DFT results

compound, space group, theory, result, measured
Zr2ZnB2, P63/mmc, DFT-r2SCAN, net magnetic moment μ 0.00 Bohr magnetons per atom, -
TaCa2TlO6, P2_1/c, r²SCAN+rVV10, net magnetic moment μ 0.00 Bohr magnetons per atom, -
Fe2Br3Cl3, R32, r²SCAN+U+rVV10, formation enthalpy -0.77 eV/atom, -
BaHfN2, P4/nmm, DFT-HSE06, theoretical band gap 2.28 eV, "band gap 2.17 eV (polycrystal, optical absorption edge)"
LiBeMoO3, Pc, r²SCAN+U, mass per unit volume 4.98 g/cm^3, -
RhMnSi, Pnma, DFT-r2SCAN, largest atom-resolved magnetic moment 3.76 Bohr magnetons; saturation magnetisation μ_0M_s 1.07 T; absolute DOS spin polarization at EF 7 %; energy change from FM to the most stable non-FM ordering 4 meV per magnetic atom, -
alpha-germanium monosulfide, -, r²SCAN+rVV10, mass per unit volume 4.12 g/cm^3; energy above the convex hull of competing phases 20 meV per atom; cohesive energy per atom 3.85 eV/atom, "density 4.2 g/cm³ (orthorhombic, B16 type), cohesive energy 715 kJ/mol (heats of formation)"
IrAsSe, P2_13, DFT-r2SCAN, mass per unit volume 10.79 g/cm^3; cohesive energy per atom 4.78 eV/atom, "IrAsSe (pyrite-type derivative): density 10.97 g/cm³ (298 K, X-ray density)"